Calculated properties

Task: estimate the DFT-r2SCAN result for Fe₃B₂ in Cmmm, orthorhombic.
Answer: total magnetic moment per atom 1.44 μB/atom

Task: estimate the DFT-r2SCAN result for Sr₉Cu₂Zn₄O₁₄ in C2/m, monoclinic.
Answer: total magnetic moment per atom 0.00 μB/atom

Task: estimate the DFT-r2SCAN result for Ca₇Ru₁₆VO₄₈ in P3̄1m, trigonal (remark: the magnetic order is undecided).
Answer: total magnetic moment per atom 0.04 μB/atom

Task: estimate the r2SCAN+D4 result for NbTe2 in P63/mmc (remark: the magnetic order is undecided).
Answer: total magnetic moment per atom 0.30 μB/atom

Task: estimate the DFT-PBEsol result for HfNi₄Au in F4̄3m, cubic.
Answer: total magnetic moment per atom 0.00 μB/atom

Q: What does DFT-r2SCAN give for CeFe₄Al₈ in I4/mmm, tetragonal?
A: The total magnetic moment per atom is 0.02 μB/atom.

Q: What does DFT-HSE06 give for Ca₃CrN₄ in Pmn2₁, orthorhombic?
A: The total magnetic moment per atom is 0.00 μB/atom.

Q: What does DFT-PBEsol give for Zr2CuSb3 in P-4m2?
A: The total magnetic moment per atom is 0.00 μB/atom.

When Co2VAl (Fm-3m) is measured, the saturation moment per atom is 0.4875 μB.
Task: estimate the DFT-r2SCAN result for Co2VAl in Fm-3m.
Answer: total magnetic moment per atom 0.50 μB/atom

Task: estimate the DFT-r2SCAN result for CaSn4Te5 in I4/mmm.
Answer: total magnetic moment per atom 0.00 μB/atom

Task: estimate the vdW-DF-cx result for Bi₂GeTe₄ in R3̄m, rhombohedral.
Answer: total magnetic moment per atom 0.00 μB/atom

Task: estimate the DFT-r2SCAN result for Sr₂Pt₂Al in C2/c, monoclinic.
Answer: total magnetic moment per atom 0.00 μB/atom

Q: What does DFT-r2SCAN give for TaO₂ in P2₁/c, monoclinic?
A: The total magnetic moment per atom is 0.00 μB/atom.

Task: estimate the DFT-r2SCAN result for Na₄USe₅ in I4/m, tetragonal.
Answer: total magnetic moment per atom 0.00 μB/atom

Task: estimate the DFT-HSE06 result for Mg8Al8PO8N7 in P1.
Answer: total magnetic moment per atom 0.00 μB/atom

Task: estimate the DFT-r2SCAN result for CaAg₉Al₂ in I4₁/amd, tetragonal.
Answer: total magnetic moment per atom 0.00 μB/atom

Q: What does DFT-r2SCAN give for Ni₃RhSi₈ in Pm3̄m, cubic?
A: The total magnetic moment per atom is 0.00 μB/atom.

Task: estimate the DFT-r2SCAN result for LiMg₁₄AlO₁₆ in Pmmm, orthorhombic.
Answer: total magnetic moment per atom 0.00 μB/atom

Q: What does r2SCAN+rVV10 give for Sc4Sb3Te in Cmmm?
A: The total magnetic moment per atom is 0.00 μB/atom.

Q: What does r2SCAN+D4 give for PtTe in R3̄m, rhombohedral?
A: The total magnetic moment per atom is 0.00 μB/atom.

Task: estimate the r2SCANh result for MgZn31O16S16 in C2.
Answer: total magnetic moment per atom 0.00 μB/atom

Q: What does DFT-r2SCAN give for Li2Rh3B2 in Pbam?
A: The total magnetic moment per atom is 0.00 μB/atom.

Task: estimate the DFT-r2SCAN result for La3Ni in Pnma (remark: the magnetic order is undecided).
Answer: total magnetic moment per atom 0.09 μB/atom

Task: estimate the DFT-PBEsol result for Y₅Hf₃N₈ in R3̄m, rhombohedral.
Answer: total magnetic moment per atom 0.00 μB/atom